Simulation summary

| crystal | space group | method | net spin moment [μB/atom] | expt. |
|---|---|---|---|---|
| PuAlB4 | Pbam, #55 | r2SCAN | 0.00 | - |
| CaNp4O12 | C2/m, #12 | r2SCAN+U | 0.00 | - |
| GdNi2Sn2 | P4/nmm, #129 | r2SCAN | 0.00 | - |
| CaLaCoNbO6 | Pc, #7 | r2SCAN+U | 0.00 | - |
| MnFe4IrSi2 | P-4m2, #115 | r2SCAN | 1.52 | - |
| UAuSb2 | P4/nmm, #129 | r2SCAN | 0.66 | saturation moment per atom = 0.2 μB (1.9 K, spontaneous magnetization) |
| LaFeCuAl5 | Imm2 | r2SCAN | 0.00 | - |
| YbCu3Fe4O12 | Im-3, #204 | r2SCAN+U | 0.05 | - |